| compound | symmetry | measured | functional | calculated band gap [eV] |
|---|---|---|---|---|
| triclinic CuWO4 | P-1 | band gap = 2.3 eV (triclinic, wolframite-related, 300 K, optical absorption) | HSE06 | 2.86 |